According to GGA-PBEsol, SbNbO4 [Cmc21] ((001) biaxial strain, ε = -0.8%) has a volume of 13.7 Å³/atom. Measurements on unstrained SbNbO4 (Pna21) find a volume of 13.47 Å³/atom (diffraction).